DFT results

TASK predicts that ordered GaTe0.25Se0.75 in Cm has a calculated TASK lowest direct band gap minus fundamental band gap of 0.00 eV.
r2SCAN+rVV10 predicts that α-calcium fluoride has a shear modulus G of 45 GPa and a modulus of elasticity of 117 GPa. In the lab, CaF2 (Fm-3m) shows a shear modulus of 42.4 GPa (fluorite, 298 K, isotropic average) and a Young's modulus of 114 GPa (single crystal).
DFT (r2SCAN) gives ilmenite (iron(II) titanate) a largest atom-resolved magnetic moment of 3.51 μ_B, a volume magnetization μ_0M of 0.91 T and a min(E_non-FM) − E_FM of 24 meV per magnetic atom. In experiments on it, the ordered moment is 4 μB (for Fe, approximate, neutron diffraction).
hybrid DFT (HSE06) gives TiBaOF4 in Pbcm a mean atomic volume of 14.3 Å³ per atom. Experimentally, it has a volume of 14.02 Å³/atom (diffraction).
hybrid DFT (HSE06) predicts that AuCuS in Cmcm has a mean atomic volume of 21.4 Å³ per atom.
r2SCAN+rVV10 predicts that Ca4SiAs in P4/mmm has a net magnetic moment μ of 0.00 μB/atom.
DFT (r2SCAN) gives the (010) surface of ScNiCu in Cmcm (no spin) a workfunction of 2.66 eV.
r2SCAN+U with the gap of HSE06, with independent particles predicts that MoScO4 in Pbcn has an extinction coefficient k of the film at 365 nm of 0.07 and a film refractive index at 365 nm of 2.76.
DFT (r2SCAN) predicts that ScAlB3 in Cmcm has a heat of formation of -0.60 eV atom⁻¹.
DFT (r2SCAN) predicts that the (310) ordered Cd0.25Zn0.75Te surface in P-43m (remark: perhaps lowered by a distortion) has a surface energy of 0.39 J/m².
DFT (PBEsol) gives Zn7Fe in Fm-3m a mean spin polarization of the phonon-limited electrical conductivity of 63 %, a maximum spin polarization of the phonon-limited current over all directions of 63 %, a magnitude of the mean phonon-limited current spin polarization of 63 % and a lowest principal resistivity ρ_min at 300 K (phonon scattering only) of 8.02 μΩ-cm.
DFT (r2SCAN) predicts that ordered AgIn0.5Ga0.5S2 in I-42m has a phononic thermal conductivity κ_ph parallel to the crystallographic a axis at 300 K from the BTE at the r2SCAN level of 1.37 W/m·K, a b-axis κ_l at T = 300 K obtained by solving the BTE with the r²SCAN functional of 1.37 W/m·K, a lattice thermal conductivity κ_L in the c direction at 300 K from the phonon BTE with the r2SCAN functional of 0.77 W/m·K, a phonon mean free path at 50% cumulative lattice thermal conductivity at 300 K (BTE, r2SCAN) of 6.7 nm, a mean κ_lat at 300 K with no phonon–isotope scattering (r2SCAN phonon BTE) of 1.18 W/m·K and a four-phonon scattering fraction for heat-carrying modes at 300 K from the Boltzmann transport equation with r2SCAN of 32.5 %.
DFT (r2SCAN) predicts that RhGa2Si2 in C2/m has a lowest mode Grüneisen parameter among Γ-point phonons above 50 cm⁻¹ of 1.02, a Gruneisen parameter of the highest-frequency Gamma-point phonon of 1.96, a dω/dP of the highest-frequency Γ-point mode of 6.02 cm⁻¹ per GPa, a frequency of the highest optical mode at q = 0 neglecting LO–TO splitting of 377 cm^-1, a pressure-induced shift rate of the highest-frequency Raman peak of 6.02 cm⁻¹ per GPa and a B (hydrostatic compression) of 123 GPa.
hybrid DFT (HSE06) gives Ga10ZnO16 in R3m a calculated band-gap energy of 4.04 eV.
r2SCAN+U with the gap of HSE06, with independent particles gives FeCuPr2O6 in P21/c an extinction coefficient k of the film at 365 nm of 0.65 and a film refractive index at 365 nm of 1.88.
DFT (r2SCAN) gives VCa5N5 in Pbcm a lattice thermal conductivity along the most conductive direction at 300 K (BTE, r2SCAN) of 4.73 W/m·K.
DFT (r2SCAN) gives CaSr2Ge2N2 in P21/m a r2SCAN electron-phonon resistivity at 300 K in the lowest-resistivity direction of 11.01 μΩ-cm, a resistivity ratio of the least conductive to the most conductive direction at the r2SCAN level of 68.98, a ρ_ph(77 K) from Ziman's formula with r2SCAN of 4.14 μΩ-cm, a phonon-limited (1/ρ)(dρ/dT) at T = 300 K from r2SCAN of 0.401 % per K, a τ_Drude (300 K, r2SCAN) of 27.4 fs and an unscreened plasma frequency ω_p from the r²SCAN functional of 2.37 eV.
DFT (r2SCAN) predicts that DyPtSi in Pnma (remark: 4f moments left out) has a net magnetic moment μ of 0.00 μB/atom.
DFT (r2SCAN) predicts that SiTeS in P-1 has an incompressibility of 10 GPa.
the Bethe-Salpeter equation for an X-ray absorption spectrum (on r2SCAN's bands) gives Li4TiO4 (lithium orthotitanate) in Cmcm (remark: at one of O's 2 sites) a BSE-calculated cross-section σ at the first peak of the oxygen K-edge NEXAFS spectrum of 1.79 Mb.
DFT (r2SCAN) gives AlRh4Mg3 in Im-3m a heat of formation of -0.68 eV atom⁻¹.
HSE06+D3 gives BiSbTeSe2 in R3m a mean atomic volume of 27.8 Å³ per atom.
DFT (r2SCAN) gives TiV6Ge in Pm-3 a heat of formation of -0.15 eV atom⁻¹.
hybrid DFT (HSE06) gives Cu2SiS3 in Cmc21 a calculated band-gap energy of 2.39 eV. As measured, Cu2SiS3 (Cc) has a band gap of 2.56 eV (powder).
DFT (r2SCAN) predicts that 2H-barium nickelate has a shear modulus G of 29 GPa and a modulus of elasticity of 80 GPa.
DFT (r2SCAN) gives TaNb2B2 in P4/mbm a ρ of 10.18 g cm⁻³, a signed distance to the hull of all other phases (positive above) of -5 meV/atom, a cohesive energy per atom of 7.34 eV atom⁻¹ and a DOS at E_F of 0.26 per eV per atom.
DFT (r2SCAN) predicts that Mo2NbO6 in P42/mnm has a largest atom-resolved magnetic moment of 0.95 μ_B and a volume magnetization μ_0M of 0.00 T.
AMSET (on r2SCAN's bands) predicts that orthorhombic strontium zirconate in Pnma has a photodiode electron mobility μ_n of 32.0 cm²/(V s) and a mobility μ_p of holes in the photodiode material of 4.4 cm²/(V s).
DFT (r2SCAN) predicts that Ti5Sc3N8 in R-3m has a mean atomic volume of 10.1 Å³ per atom.
DFT (r2SCAN) predicts that NaReO4 in I41/a has a lattice thermal conductivity along the most conductive direction at 300 K (BTE, r2SCAN) of 0.93 W/m·K.
DFT (PBEsol) gives double perovskite MgLa2GeO6 (temperature: 300) a κ_L along the c axis at 300 K from the phonon BTE with PBEsol of 2.52 W/m·K.
Boltzmann equation in r2SCAN+rVV10 gives CsTeSe3 in P21/c a fraction of the phonon thermal conductivity carried by interband tunneling at 300 K (r2SCAN BTE) of 22.41 %, a κ_L anisotropy (max/min) at 300 K from the r²SCAN phonon BTE of 1.55, a κ_lat along the lowest-conductivity axis (T = 300 K, BTE, r²SCAN) of 0.42 W/m·K, a mean relative spectral width of the phonon modes at 300 K from Boltzmann transport theory at the r²SCAN level of 3.85 % and a mean phonon thermal conductivity κ_ph at 300 K calculated using r2SCAN with van der Waals corrections of 0.544 W/m·K.